1. NbCuRhAl (P4mm): DFT-PBEsol elastic constant C13 148.1 GPa, elastic constant C33 257.0 GPa, elastic constant C44 130.8 GPa, Drude plasma energy (mean over directions) 5.035 eV, Drude plasma energy (in the basal plane) 5.474 eV, Drude plasma energy (along c) 4.016 eV
2. AlN, at 4.5 GPa: DFT-PBEsol elastic constant C13 124.8 GPa, elastic constant C33 370.4 GPa, elastic constant C44 112.0 GPa, Poisson's ratio (Hill average) 0.269, longitudinal speed of sound in a polycrystal 10.68 km/s, transverse speed of sound in a polycrystal 6.002 km/s [expt.: AlN (P63mc) at ambient pressure: C13 = 99 GPa, C44 = 118 GPa, Poisson's ratio = 0.25 (ceramic, hot-pressed), longitudinal speed of sound = 10.4 km/s, transverse speed of sound = 6.4 km/s (from the single-crystal elastic constants); AlN (hexagonal, P63mc) at ambient pressure: C33 = 395 GPa (single crystal, 298 K)]